{"compound": "Ca2WSeO8", "space_group": "P2/c", "method": "HSE", "atomic volume [A^3/atom]": 12.9}
{"compound": "PdAuGa2", "space_group": "P4/mmm", "method": "HSE03", "atomic volume [A^3/atom]": 15.8}
{"compound": "Ga6NP5", "space_group": "P3m1", "system": "+0.5% biaxial strain parallel to (0001)", "method": "SCAN+rVV10", "atomic volume [A^3/atom]": 18.8}
{"compound": "ScPb2TaO6", "space_group": "P4/mcc", "method": "r²SCAN", "atomic volume [A^3/atom]": 13.4}
{"compound": "NaBa2O6At", "space_group": "Fm-3m", "system": "-3.6% [001] uniaxial strain", "method": "GGA-PBEsol", "atomic volume [A^3/atom]": 14.8}
{"compound": "AgInZnSiTe4", "space_group": "I-4", "method": "SCAN+rVV10", "atomic volume [A^3/atom]": 32.4}
{"compound": "Ba2NiF6", "space_group": "I4/mmm", "method": "MACE-MPA-0 (machine-learned potential)", "atomic volume [A^3/atom]": 15.9}
{"compound": "Co2Cu5Al", "space_group": "R-3m", "system": "+1.5% [0001] uniaxial strain", "method": "GGA-PBEsol", "atomic volume [A^3/atom]": 11.6}
{"compound": "Hf2InP", "space_group": "P63/mmc", "method": "r²SCAN", "atomic volume [A^3/atom]": 20.5}
{"compound": "Zr6IrSb2", "space_group": "P-62m", "system": "+1.2% biaxial strain in the (0001) plane", "method": "GGA-PBEsol", "atomic volume [A^3/atom]": 21.5}
{"compound": "PbGe4Se5", "space_group": "Immm", "method": "SevenNet-l3i5 (machine-learned potential)", "atomic volume [A^3/atom]": 24.4}
{"compound": "Pb4STe3", "space_group": "R-3m", "system": "R3m order with 25% unlike pairs", "method": "r²SCAN", "atomic volume [A^3/atom]": 32.6}
{"compound": "Cr3NbHf2N6", "space_group": "P3m1", "method": "GGA-PBEsol", "atomic volume [A^3/atom]": 9.8}
{"compound": "C24H22N2O4", "space_group": "P-1", "system": "1.5 GPa", "method": "PBEsol+D3", "atomic volume [A^3/atom]": 7.8, "experiment": "C24H22N2O4 (P-1) at ambient pressure: volume = 9.49 Å³/atom (293 K, diffraction)"}
{"compound": "zavaritskite (BiOF)", "method": "GGA-PBEsol", "atomic volume [A^3/atom]": 15.1, "experiment": "volume = 14.66 Å³/atom (diffraction)"}
{"compound": "Mg2LaTaO6", "space_group": "R-3", "system": "+1% [11-20] uniaxial strain", "method": "HSE", "atomic volume [A^3/atom]": 12.9}